{"compound": "CoAl3", "space_group": "Pm-3m", "system": "-3% uniaxial strain along [111]", "method": "CHGNet 0.3.0 (machine-learned potential)", "remark": "without LO-TO splitting", "highest optical phonon frequency at Γ [1/cm]": 349}
{"compound": "InYAl2N4", "space_group": "P-42m", "method": "SevenNet-0 (machine-learned potential)", "remark": "without LO-TO splitting", "highest optical phonon frequency at Γ [1/cm]": 623}
{"compound": "Cd2AsI", "space_group": "R3m", "method": "PET-OMat-S+D3(BJ) (machine-learned potential)", "volume per atom [Å3/atom]": 33.0}
{"compound": "WMo3S8", "space_group": "Cm", "system": "[001] axis strained uniaxially by +1.5%", "method": "PBE+D3(BJ)", "remark": "without LO-TO splitting", "highest optical phonon frequency at Γ [1/cm]": 465}
{"compound": "B2 CsCl", "system": "biaxially strained by +1.5% in the (111) plane, cell otherwise fixed", "experiment": "unstrained CsCl (Pm-3m): band gap 8.4 eV (approximate, exciton absorption not clearly separated, optical absorption)", "method": "GW (G₀W₀@PBE)", "calculated E_g^dir [eV]": 7.790}
{"compound": "MoFe2Al", "space_group": "I4/mmm", "system": "under biaxial strain of +0.75% in the (001) plane", "method": "EAM (force field)", "remark": "doubtful", "strain energy [meV/atom]": 0.795, "average in-plane stress (σ_xx + σ_yy)/2 (tensile > 0) [GPa]": 1.237}
{"compound": "fluorite CdF2", "space_group": "Fm-3m", "experiment": "formation enthalpy -690 kJ/mol, or -2.38 eV/atom (298 K)", "method": "revTPSS", "formation energy from the elements [eV atom⁻¹]": -2.15}
{"compound": "La2AgZnSb4", "space_group": "P-4m2", "system": "biaxially strained by -3% in the (001) plane, cell otherwise fixed", "method": "r²SCAN", "calculated bandgap energy [eV]": 0.00}
{"compound": "In3GaSe4", "space_group": "P3m1", "method": "GW (G₀W₀@PBE)", "calculated bandgap energy [eV]": 0.96}
{"compound": "ScLaO3", "space_group": "R3c", "experiment": "ScLaO3 (Pnma): band gap 6.0 eV (onset of optical conductivity)", "method": "PBE", "calculated E_g^dir [eV]": 4.252}
{"compound": "GeSi2N4", "space_group": "Pm", "system": "under biaxial strain of +2% in the (001) plane", "method": "PBEsol", "calculated bandgap energy [eV]": 3.12}
{"compound": "WMoN2", "space_group": "P3m1", "system": "biaxially strained by +2% in the (10-10) plane, cell otherwise fixed", "method": "revPBE", "N(E) within ~0.2 eV of E_F [states/eV per atom]": 0.737, "strain energy [meV/atom]": 20.39, "average in-plane stress (σ_xx + σ_yy)/2 (tensile > 0) [GPa]": 12.67}
{"compound": "ScAl3N4", "space_group": "Cm", "method": "r²SCAN", "remark": "doubtful", "hole effective mass (harmonic mean over directions) [m0]": 2.021}
{"compound": "Zr3HfO8", "space_group": "P-4m2", "system": "under biaxial strain of +2% in the (001) plane", "method": "PET-OMat-S (machine-learned potential)", "strain energy [meV/atom]": 14.88, "average in-plane stress (σ_xx + σ_yy)/2 (tensile > 0) [GPa]": 10.01}
{"compound": "ε-Fe", "system": "[11-20] axis strained uniaxially by -1.5%", "experiment": "unstrained Fe (Im-3m): volume 11.70 Å³/atom (8 K, diffraction)", "method": "PET-OMAD-S (machine-learned potential)", "volume per atom [Å3/atom]": 9.7}
{"compound": "BaHfMoO6", "space_group": "F-43m", "method": "PBE", "remark": "doubtful", "electron effective mass [m0]": 0.52}
{"compound": "Mo4SSeTe6", "space_group": "P3m1", "method": "rev-vdW-DF2", "remark": "doubtful: the gap is so narrow that the bands may be crossed or inverted", "calculated bandgap energy [eV]": 0.03}
{"compound": "NbCrAlC", "space_group": "P-6m2", "system": "+2.4% biaxial strain in the (11-20) plane", "method": "MS2", "N(E) within ~0.2 eV of E_F [states/eV per atom]": 0.597}
{"compound": "WSeTe", "space_group": "P3m1", "method": "HSE06@PBE", "calculated bandgap energy [eV]": 0.75}
{"compound": "Li3SbTe3S", "space_group": "R3m", "method": "PBEsol", "formation energy from the elements [eV atom⁻¹]": -0.51}
{"compound": "Cs2HfS3", "space_group": "P2_1/m", "method": "GLLB-SC", "electron effective mass [m0]": 0.83}
{"compound": "rutile (TiO2)", "system": "[100] axis strained uniaxially by -1%", "experiment": "unstrained TiO2 (P42/mnm): volume 10.38 Å³/atom (diffraction)", "method": "Buckingham (force field)", "volume per atom [Å3/atom]": 10.1}
{"compound": "Co2NiSn2S2", "space_group": "C2/m", "system": "+1% uniaxial strain along [001]", "method": "PBEsol", "calculated bandgap energy [eV]": 0.00}
{"compound": "Ba2CaTeO6", "space_group": "Fm-3m", "system": "P = 12 GPa", "method": "PBE", "electron effective mass [m0]": 0.51}
{"compound": "LiCaCu4", "space_group": "Cmmm", "system": "+1.5% biaxial strain in the (100) plane, other dimensions held", "method": "PBE", "⟨d_NN⟩ [Å]": 2.614, "min. Cu–1NN distance [Å]": 2.517, "distance from Cu to its farthest first-shell neighbor [Å]": 3.078}
{"compound": "LaYAl2O6", "space_group": "R32", "system": "biaxially strained by +1.5% in the (10-10) plane, cell otherwise fixed", "method": "PBE0@PBE", "remark": "doubtful: the cells may differ in a second way, such as a distortion that only some of them made, so their differences needn't come from the stated change", "calculated E_g^dir [eV]": 6.947}
{"compound": "MgCdSn2O6", "space_group": "Cm", "method": "r²SCAN", "electron effective mass [m0]": 0.25}
{"compound": "MoTe2", "system": "2D sheet, -0.8% in-plane uniaxial strain perpendicular to the shortest lattice vector", "method": "LDA", "calculated E_g^dir [eV]": 1.188}
{"compound": "ScN", "space_group": "P6_3/mmc", "system": "starting from the P63/mmc structure", "experiment": "ScN (Fm-3m): band gap 0.9 eV", "method": "PBEsol", "calculated bandgap energy [eV]": 0.00}
{"compound": "SnSi2Ge3", "space_group": "P3m1", "method": "r²SCAN", "remark": "doubtful: it includes the strain energy of another functional's geometry", "formation energy from the elements [eV atom⁻¹]": 0.08}
{"compound": "Li3Cu", "space_group": "Pm-3m", "method": "PBEsol", "volume per atom [Å3/atom]": 14.8}
{"compound": "K2La2Si3O10", "space_group": "I4/mmm", "method": "PBEsol", "electron effective mass [m0]": 0.47}